Calculations on L10 PdFe (space group P4/mmm) with LDA yield a density of states within about 0.2 eV of the Fermi energy of 0.638 states/eV per atom, a mean carrier speed at the Fermi energy of 4.667 10⁵ m/s, a spin polarisation in the vicinity of the Fermi level of -52.72 % and a maximum site-projected spin moment of 2.726 Bohr magnetons. Experiment gives it an ordered moment of 3.01 μB (for Fe, extrapolated from room temperature to 0 K, by neutron diffraction).

With GGA-PBE, we obtain for cubic CeYAl<sub>4</sub> (space group F-43m, No. 216) (remark: doubtful) a density of states within about 0.2 eV of the Fermi energy of 1.541 states/eV per atom.

Calculations on orthorhombic Ag<sub>6</sub>SnSb (space group Pmm2, No. 25) with rev-vdW-DF2 yield a density of states within about 0.2 eV of the Fermi energy of 0.247 states/eV per atom.

With LDA, we obtain for orthorhombic Ta<sub>2</sub>AsP (space group Imm2, No. 44) a density of states within about 0.2 eV of the Fermi energy of 0.144 states/eV per atom.

Calculations on NiAs-type platinum monobismuthide with GGA-PBE yield a density of states within about 0.2 eV of the Fermi energy of 0.482 states/eV per atom, a mean carrier speed at the Fermi energy of 8.703 10⁵ m/s, an arithmetic mean of the Voigt and Reuss shear moduli of 29.69 GPa, a Young's modulus (Voigt–Reuss–Hill average) of 81.50 GPa, an elastic stiffness coefficient c<sub>11</sub> of 137.5 GPa and an elastic stiffness coefficient c<sub>12</sub> of 94.05 GPa.

With r2SCAN+rVV10, we obtain for trigonal PbReS<sub>2</sub>Se<sub>2</sub> (space group P3m1, No. 156) (under 6 GPa) a density of states within about 0.2 eV of the Fermi energy of 0.884 states/eV per atom.

Calculations on hexagonal HfZrNi<sub>6</sub> (space group P-6m2, No. 187) (uniaxial strain ∥ [11-20]: +3%) with rSCAN yield a density of states within about 0.2 eV of the Fermi energy of 0.259 states/eV per atom.

With GGA-PBEsol, we obtain for a nanosheet of ZrMoS<sub>4</sub> a density of states within about 0.2 eV of the Fermi energy of 0.577 states/eV per atom.

With GGA-PBEsol, we obtain for trigonal Si<sub>5</sub>C<sub>4</sub>Ge (space group P3m1, No. 156) (under 16 GPa) (remark: doubtful: the cell's symmetry or starting geometry may have kept it from a lower structure) a density of states within about 0.2 eV of the Fermi energy of 0.157 states/eV per atom.

Calculations on hexagonal MoVS<sub>2</sub>Se<sub>2</sub> (space group P-6m2, No. 187) ((0001) biaxial strain, ε = +0.75%) with LDA yield a density of states within about 0.2 eV of the Fermi energy of 0.460 states/eV per atom, a spin polarisation in the vicinity of the Fermi level of -36.98 % and a maximum site-projected spin moment of 0.568 Bohr magnetons.

With GGA-PBE, we obtain for PtPd2NiSi4 (space group Pm) (+0.75% biaxial strain in the (001) plane) a density of states within about 0.2 eV of the Fermi energy of 0.293 states/eV per atom, a strain energy per atom of 1.041 meV atom⁻¹ and a half-trace of the in-plane stress tensor (compression negative) of 1.603 GPa.

With GGA-PBE, we obtain for rhombohedral IrCo (space group R-3m, No. 166) (remark: not the ground state) a density of states within about 0.2 eV of the Fermi energy of 1.428 states/eV per atom, a mean carrier speed at the Fermi energy of 3.816 10⁵ m/s, a spin polarisation in the vicinity of the Fermi level of -14.68 % and a maximum site-projected spin moment of 1.568 Bohr magnetons.

With RPBE, we obtain for tetragonal Ge<sub>2</sub>BC<sub>2</sub> (space group I4/mmm, No. 139) a density of states within about 0.2 eV of the Fermi energy of 0.162 states/eV per atom.

With r²SCAN, we obtain for IrPtSi2 (space group Pmn21) a density of states within about 0.2 eV of the Fermi energy of 0.122 states/eV per atom.

With GGA-PBEsol, we obtain for orthorhombic PtNi<sub>3</sub> (space group Cmmm, No. 65) (shear strain of +3% between the [010] and [100] directions) a density of states within about 0.2 eV of the Fermi energy of 1.598 states/eV per atom, a spin polarisation in the vicinity of the Fermi level of -67.70 %, a maximum site-projected spin moment of 0.754 Bohr magnetons, a strain energy per atom of 4.712 meV atom⁻¹ and a shearing stress (τ) of 4.279 GPa.

With TPSS, we obtain for hexagonal Cu<sub>2</sub>PH (space group P-6m2, No. 187) (under 6 GPa) a density of states within about 0.2 eV of the Fermi energy of 0.358 states/eV per atom and a mean carrier speed at the Fermi energy of 6.489 10⁵ m/s.

With GGA-PBE, we obtain for trigonal CoAu<sub>2</sub>InSn (space group P3m1, No. 156) (remark: doubtful) a density of states within about 0.2 eV of the Fermi energy of 0.889 states/eV per atom.

Calculations on hexagonal Ca<sub>3</sub>HfCAs<sub>2</sub> (space group P-6m2, No. 187) with PW91 (remark: doubtful) yield a density of states within about 0.2 eV of the Fermi energy of 0.348 states/eV per atom.

Calculations on cubic RuNi<sub>2</sub>Si (space group Fm-3m, No. 225) with PBE+rVV10L yield a density of states within about 0.2 eV of the Fermi energy of 1.185 states/eV per atom and a mean carrier speed at the Fermi energy of 1.720 10⁵ m/s.

Calculations on SrSiN2 (space group P-6m2) with rev-vdW-DF2 yield a density of states within about 0.2 eV of the Fermi energy of 0.522 states/eV per atom and a mean carrier speed at the Fermi energy of 4.723 10⁵ m/s.

Calculations on trigonal VSnS<sub>2</sub>Se<sub>2</sub> (space group P3m1, No. 156) (biaxially strained by +1.6% in the (0001) plane, cell otherwise fixed) with PBE+D3(BJ) yield a density of states within about 0.2 eV of the Fermi energy of 0.460 states/eV per atom, a spin polarisation in the vicinity of the Fermi level of 79.00 %, a maximum site-projected spin moment of 1.216 Bohr magnetons, a strain energy per atom of 4.724 meV atom⁻¹ and a half-trace of the in-plane stress tensor (compression negative) of 2.203 GPa.

With WC, we obtain for alpha′-CoFe (uniaxial strain ∥ [110]: -1%) a density of states within about 0.2 eV of the Fermi energy of 0.726 states/eV per atom, a mean carrier speed at the Fermi energy of 3.435 10⁵ m/s, a spin polarisation in the vicinity of the Fermi level of -60.13 % and a maximum site-projected spin moment of 2.784 Bohr magnetons. As measured, unstrained CoFe (ordered CsCl type, Pm-3m) has an ordered moment of 3.05 μB (for Fe, approximate).

With GGA-PBEsol, we obtain for Sr2MnFeO6 (space group P4/mmm) a density of states within about 0.2 eV of the Fermi energy of 0.301 states/eV per atom, a spin polarisation in the vicinity of the Fermi level of 29.99 % and a maximum site-projected spin moment of 2.822 Bohr magnetons.

With GGA-PBEsol, we obtain for tetragonal zirconium monosulfide (ZrS) (space group P4/nmm, No. 129) ((001) biaxial strain, ε = -2.25%) a density of states within about 0.2 eV of the Fermi energy of 0.645 states/eV per atom.